Calculations on CaPdAu6 [I4/mmm] with HSEsol yield a calculated VBM–CBM gap of 0.00 eV.

Calculations on Rh$_{9}$Ta$_{2}$Zr [P$\bar{3}$m1] (-2% uniaxial strain along [11-20]) with r2SCAN meta-GGA yield a calculated VBM–CBM gap of 0.00 eV.

With HISS, we obtain for AgYSeS [P3m1] (1 + 1 superlattice) a calculated VBM–CBM gap of 3.23 eV.

With r2SCAN+SOC, we obtain for Al$_{3}$Rh$_{2}$ [I4/mmm] a calculated VBM–CBM gap of 0.00 eV.

Calculations on Mg2ZnO3 [P4/nmm] (+3% uniaxial strain along [100], other dimensions held) with ωB97X yield a calculated VBM–CBM gap of 9.01 eV.

Calculations on Mo$_{3}$S$_{4}$SeTe [Cm] with HSE06+D3(BJ) yield a calculated VBM–CBM gap of 1.33 eV.

Calculations on AgAuRb$_{2}$Se$_{2}$ [C2/m] with PBE0 yield a calculated VBM–CBM gap of 3.10 eV.

With HSE06 hybrid DFT, we obtain for Au$_{2}$Sb [Fm$\bar{3}$m] a calculated VBM–CBM gap of 0.00 eV.

Calculations on SnHgCu$_{2}$Se$_{2}$Te$_{2}$ [Fmm2] (-1% uniaxial strain along [010]) with HSE06 hybrid DFT (remark: doubtful) yield a calculated VBM–CBM gap of 0.23 eV.

With HSE06 hybrid DFT, we obtain for SiSe$_{2}$ [I$\bar{4}$2d] (+3.6% biaxial strain in the (001) plane, other dimensions held) a calculated VBM–CBM gap of 3.54 eV. Experimentally, unstrained SiSe2 (phase not stated) has a band gap of 2.4 eV.

Calculations on ordered CsNa$_{0.75}$Li$_{0.25}$Se [I$\bar{4}$2m] with mBJ yield a calculated VBM–CBM gap of 3.90 eV.

With DD-PBE0, we obtain for TeO$_{2}$ [C2] a calculated VBM–CBM gap of 4.34 eV. As measured, TeO2 (P41212) has an optical gap of 3.69 eV (from a Tauc plot for an indirect gap, at room temperature, by diffuse reflectance, on a powder).

With HISS, we obtain for ordered W$_{0.5}$Mo$_{1.5}$Nb [P4/mmm] a calculated VBM–CBM gap of 0.00 eV.

With rev-vdW-DF2, we obtain for Al$_{2}$Pt$_{2}$LaIn [P$\bar{3}$m1] a calculated VBM–CBM gap of 0.00 eV.

Calculations on In3GaAl2N6 [P3m1] (-1.2% biaxial strain in the (0001) plane) with r2SCAN meta-GGA yield a calculated VBM–CBM gap of 0.77 eV.

Calculations on ordered PbS$_{0.25}$Se$_{0.25}$Te$_{0.5}$ [R$\bar{3}$m] with B3LYP+SOC yield a calculated VBM–CBM gap of 0.74 eV.

Calculations on Hf$_{2}$FeLiO$_{6}$ [R3] with DFT (PBEsol) yield a calculated VBM–CBM gap of 0.90 eV.

Calculations on ordered In$_{0.8}$Al$_{0.2}$N [Imm2] (+2.4% uniaxial strain along [010]) with HSE06 hybrid DFT yield a calculated VBM–CBM gap of 1.04 eV.

Calculations on Al$_{2}$SrTe$_{4}$ [I422] (-0.75% biaxial strain in the (001) plane) with ωB97X yield a calculated VBM–CBM gap of 6.33 eV.

With rev-vdW-DF2, we obtain for ordered Mg$_{0.4}$Cd$_{0.6}$Se$_{0.4}$Te$_{0.6}$ [Imm2] (at 8 GPa) a calculated VBM–CBM gap of 1.33 eV.

With r2SCAN meta-GGA, we obtain for ordered Cs$_{2}$NaP$_{0.5}$As$_{0.5}$ [P$\bar{6}$m2] a calculated VBM–CBM gap of 0.70 eV.

With MVS, we obtain for WNb [Fd$\bar{3}$m] a calculated VBM–CBM gap of 0.00 eV.

Calculations on Al$_{3}$VZr$_{2}$ [R$\bar{3}$m] (+1.2% uniaxial strain along [0001]) with PBEsol+DMFT yield a calculated VBM–CBM gap of 0.00 eV.

With r2SCAN0+SOC, we obtain for ordered BaSe$_{0.25}$S$_{0.5}$Te$_{0.25}$ [Pmmm] (+0.5% uniaxial strain along [001]) a calculated VBM–CBM gap of 3.34 eV.